crystal; space group; case; theory; remark; result; experiment
TaW2Mo intermetallic; C2/m; ordered C2/m structure with 67% unlike-atom pairs; r2SCAN+rVV10; doubtful; DOS within ~0.4 eV of E_F 0.407 states/eV per atom; -
Mg3Pb5S7Se; R3m; (0001) biaxial strain, ε = +0.8%; PBEsol; -; "ΔE vs. the undeformed cell 0.826 meV per atom; mean biaxial stress (tension positive) 0.746 GPa"; -
HfWMo2N4 (hafnium tungsten molybdenum nitride); P2/m; -; PBE; -; "cell length a 4.996 Å; b-axis length 2.922 Å; lattice parameter c 5.779 Å; calculated density 12.01 g/cm^3; average nearest-neighbor distance 2.198 Å; cell angle beta (conventional cell) 90.31 deg"; -
CdInGaO4 (cadmium indium gallium oxide); Imma; -; PBE; -; CBM effective mass 0.16 m₀; -
CdZnO2 (cadmium zinc oxide); Cm; -; r2SCAN; -; "shortest bond length from O to its first coordination sphere 1.959 Å; d_max from O to its first coordination shell 2.241 Å"; -
BaCd2P2 (barium cadmium phosphide); P-3m1; (0001) biaxial strain, ε = +1.6%; PBE; -; perpendicular strain ε_⊥ along the (0001) normal -1.022 %; -
Cd3PbS2Se2; Pm; on the lattice of Cd3HgS2Se2; HSE06@PBE; -; calculated E_g 1.33 eV; -
YInAlN3 (yttrium indium aluminum nitride); Imm2; -; LDA; -; CBM effective mass 0.17 m₀; -
clausthalite (PbSe); -; [110] axis strained uniaxially by +1%; GFN1-xTB (tight binding); -; average volume per atom 26.1 Å3/atom; unstrained PbSe (Fm-3m): volume 28.45 Å³/atom (120 K, diffraction)
Ni8CN; Fm-3m; -; HSE06; -; net magnetic moment μ 0.33 μB per atom; -
YInN2; R-3m; -; PBE; -; "c13 79.64 GPa; c33 297.7 GPa; c44 77.64 GPa; isotropic Poisson ratio (VRH) 0.258; polycrystalline longitudinal elastic wave velocity v_l 6.311 km/s; polycrystalline shear wave velocity 3.603 km/s"; -
α-SrMnO3; P6_3/mmc; [1-100] axis strained uniaxially by +1.6%; CHGNet 0.3.0 (machine-learned potential); not the ground state; "ΔE vs. the undeformed cell 1.176 meV per atom; uniaxial stress (+ tensile, − compressive) 1.962 GPa"; -